Calculated properties

## TaReSi in P-62m
DFT (PBEsol) results
atomic volume: 14.6 A^3/atom

## PdAg₄Sn in #12
r2SCAN meta-GGA results
atomic volume: 17.7 A^3/atom

## OsP₄ in #20
PET-OMat-S (machine-learned potential) results
atomic volume: 15.9 A^3/atom

## Ag₂HgSiSe₄ in #121
HSE06 hybrid DFT results
atomic volume: 26.0 A^3/atom

## Hf₂NbGe in #123
HSE06 hybrid DFT results
atomic volume: 19.0 A^3/atom

## Al₅As₂Sb₃ in #160
PET-OMat-S (machine-learned potential) results
atomic volume: 27.5 A^3/atom

## Al₅P₂AsSb₂ in #160, -2% (0001) biaxial strain
r2SCAN meta-GGA results
atomic volume: 23.6 A^3/atom

## CsRbPtH2 in R3m
r2SCAN meta-GGA results
atomic volume: 30.4 A^3/atom

## WO₃ in #62
r2SCAN meta-GGA results
atomic volume: 13.0 A^3/atom
observed: WO3 (P21/c): volume = 13.24 Å³/atom (diffraction)

## Sc₃Rh₂In₃ in #189
MS2 results
atomic volume: 19.5 A^3/atom

## BaScO₃ in #221
mBEEF results
atomic volume: 14.9 A^3/atom

## Al6PSb5 in Pmm2
PET-OMat-S (machine-learned potential) results
atomic volume: 28.4 A^3/atom